Q: What does PBEsol give for the (11-20) surface of Li3As [P6/mmm] (9.0 Å film)?
A: The ionization potential is 4.07 eV.

Task: estimate the rev-vdW-DF2 result for a sheet of ScGeBiTe4 [R3m] (1 layer) (remark: doubtful).
Answer: ionization potential 5.90 eV

Q: What does WC give for a 2D slab of MoSeS (remark: doubtful)?
A: The ionization potential is 5.75 eV.

Q: What does r²SCAN give for the SbTiO3 (11-20) surface [R3m] (5.6 Å thick)?
A: The ionization potential is 3.92 eV.

Q: What does rSCAN give for the (110) surface of zinc-blende SiGe [F-43m] (3.9 Å film, hydrogen-capped)?
A: The ionization potential is 5.20 eV.

Task: estimate the r2SCAN+rVV10 result for a sheet of GeS2 [P42/nmc] (4 layers).
Answer: ionization potential 5.91 eV

Q: What does r²SCAN give for a sheet of TiGaCl6?
A: The ionization potential is 5.79 eV.

Q: What does rSCAN give for the (10-10) surface of wurtzite AlN [P63mc] (8.1 Å film)?
A: The ionization potential is 5.94 eV.
In experiments on AlN (P63mc), the ionisation energy is 9.5 eV (air-exposed epitaxial film, unchanged after sputter and anneal, synchrotron ARUPS).

Task: estimate the PBE result for a (001) film of GeO2 (about 11 Å thick, with S for the outermost O).
Answer: ionization potential 6.94 eV

Q: What does RPBE give for the Ca2NI (11-20) surface [R-3m] (7.5 Å thick)?
A: The ionization potential is 3.29 eV.

Q: What does HSE06 give for a sheet of B3P2N [Cmcm] (1 layer)?
A: The ionization potential is 4.70 eV.

Task: estimate the PBE+D3(BJ) result for a 2D slab of beta-GaSe (2L).
Answer: ionization potential 5.47 eV
Measurements on GaSe (P-6m2) find an ionisation energy of 5.4 eV (ultraviolet photoemission in ultrahigh vacuum).

Q: What does PBE+D4 give for a (100) film of KAlF4 (about 7 Å thick (on the ordered crystal's own axes))?
A: The ionization potential is 9.06 eV.

Task: estimate the HSE06+D3(BJ) result for the (010) surface of TlAlPAs [Pm] (18.7 Å film).
Answer: ionization potential 5.36 eV

Task: estimate the PW91 result for the (111) face of Mg3P2 (magnesium phosphide) [Pn-3m] (13.8 Å thick).
Answer: ionization potential 4.17 eV

Q: What does LDA give for a 2D slab of HfZr2Se6 (hafnium zirconium selenide) [C2/m] (2L)?
A: The ionization potential is 5.65 eV.

Q: What does revPBE+D3(BJ) give for the MgCdSSe (11-20) surface [R3m] (8.4 Å thick)?
A: The ionization potential is 6.08 eV.

Task: estimate the PBE result for a slab model of the (110) surface of Si2N2O (slab thickness of about 9 Å).
Answer: ionization potential 6.69 eV

Q: What does PBE give for the (10-10) face of ScInF6 (scandium indium fluoride) [R-3] (4.9 Å thick) (remark: doubtful: the cells may differ in a second way, such as a distortion that only some of them made, so their differences needn't come from the stated change)?
A: The ionization potential is 9.27 eV.

Task: estimate the PBEsol result for the GaCuSTe (11-20) surface [R3m] (4.0 Å thick).
Answer: ionization potential 5.42 eV

Q: What does PBE give for the (100) surface of GaB2As3 [Imm2] (7.2 Å film)?
A: The ionization potential is 5.03 eV.

Q: What does PBEsol give for the (001) face of FePtSi2 (iron platinum silicide) [P2_1] (4.7 Å thick) (remark: doubtful)?
A: The ionization potential is 5.09 eV.

Q: What does r²SCAN give for the GeSi2N4 (010) surface [P2_1/m] (7.4 Å thick)?
A: The ionization potential is 6.02 eV.

Task: estimate the WC result for the ordered GaAs0.8Sb0.2 (11-20) surface [R3m] (8.1 Å thick).
Answer: ionization potential 4.81 eV

Q: What does optB88-vdW give for a slab model of the (001) surface of RbBH4 (slab thickness of about 10 Å, indexed in the ordered cell, H atoms nearest the surface replaced with F)?
A: The ionization potential is 6.53 eV.

Q: What does optB88-vdW give for a 2D slab of Bi2Sb2S3Te3 [C2/m] (1L)?
A: The ionization potential is 5.67 eV.

Task: estimate the PBE+D3(BJ) result for the ordered In0.5Ga0.5N (11-20) surface [P3m1] (6.7 Å thick).
Answer: ionization potential 5.37 eV

Task: estimate the PBEsol result for the (010) face of MgTa2O6 (magnesium tantalum oxide) [Pmn2_1] (11.0 Å thick).
Answer: ionization potential 7.26 eV

Q: What does LDA give for a 2D slab of rhombohedral InSe (2L)?
A: The ionization potential is 5.64 eV.

Q: What does PBE give for the (11-20) surface of SrCaSTe [R3m] (11.0 Å film)?
A: The ionization potential is 4.22 eV.

Q: What does PBE0@PBE give for the (100) surface of ZrO2 [Pca21] (5.3 Å film) (remark: doubtful: a label or description may not fit the structure that was computed)?
A: The ionization potential is 8.93 eV.

Task: estimate the PBE0@PBE result for the monoclinic Ga2O3 (100) surface (18.2 Å thick).
Answer: ionization potential 8.79 eV